DFT results

With TASK, we obtain for orthorhombic ordered BeZnS₀.₅Te₁.₅ (Pmm2) a strong-absorption onset (α = 10 μm⁻¹) of 3.916 eV, an optical reflectivity at a wavelength of 589 nm of 19.04 %, a real part of the complex refractive index at 589 nm of 2.548, an imaginary refractive index (589 nm) of 0.000, a real part of the complex refractive index at 193 nm of 2.767 and an imaginary refractive index (193 nm) of 2.526. With r2SCAN meta-GGA, we obtain for rhombohedral RbK₄CuAs₂ (R3̄m) a mean atomic volume of 31.4 Å³ per atom. With GGA-PBEsol, we obtain for tetragonal K₂Mg₂SbBi (P4mm) a mean atomic volume of 32.1 Å³ per atom. With HSE06+D3(BJ), we obtain for 1T-niobium ditelluride (uniaxial strain ε = -2.4% along [112̄0]) a mean atomic volume of 23.8 Å³ per atom. In the lab, unstrained NbTe2 (C2/m) shows a volume of 26.20 Å³/atom (diffraction). Calculations on trigonal Ca₂MgO₃ (P3̄m1) with GGA-PBEsol yield an elastic Debye temperature θD of 693.0 K. With WC, we obtain for Ti2Ir2In (P4/mbm) a DOS near EF (about ±0.2 eV) of 0.685 states/eV per atom. With GGA-PBEsol, we obtain for monoclinic Cs₂NiRhS₄ (P2/c) (uniaxial strain ε = -2% along [010]) a mean atomic volume of 21.0 Å³ per atom. Calculations on Y2Pt3PdAl2 (P3m1) (-0.5% uniaxial strain along [0001]) with r2SCAN meta-GGA yield a cell length a of 4.323 Å, a cell length c of 9.208 Å, a density of 10.29 g/cm3, an average nearest-neighbour interatomic distance of 2.682 Å, a d_min(Pd–first shell) of 2.628 Å and a maximum distance from Pd to its first-shell neighbors of 3.077 Å. With DFT-LDA, we obtain for trigonal CaB₂F₈ (P3̄m1) (biaxially strained by -0.8% in the (0001) plane) (remark: doubtful: it relaxed to a cell whose proportions differ from the given one's by over 8%) a me* of 1.05 m_e. Calculations on Pd3In (Pm-3m) with HSE06 hybrid DFT yield a mean atomic volume of 16.1 Å³ per atom. With GGA-PBEsol, we obtain for Nb₂AlC MAX phase (P6₃/mmc) a ΔEf of -0.59 eV/atom. Calculations on tetragonal Hf₅Ir₄Co (P4/mmm) with LDA+SOC (remark: not the ground state) yield a magnetization M of 0.02 μ_B/atom. Calculations on orthorhombic Ni₆Pd₂Sn₃Sb (Pmm2) with r2SCAN+rVV10 yield a DOS near EF (about ±0.4 eV) of 0.610 states/eV per atom. Calculations on trigonal Cd₆S₄SeTe (P3m1) with Stillinger-Weber (force field) (remark: without LO-TO splitting) yield a highest-frequency Γ mode without LO–TO splitting of 369 1/cm. With GGA-PBEsol, we obtain for hexagonal InAlS₃ (P6₃/mmc) (biaxially strained by +2% in the (101̄0) plane) a lowest optical-branch frequency at the BZ center (negative for an imaginary mode) of -93.63 1/cm. With r2SCAN meta-GGA, we obtain for monoclinic Sc₂Cr₂CSi₂ (C2/m) a mean atomic volume of 14.2 Å³ per atom.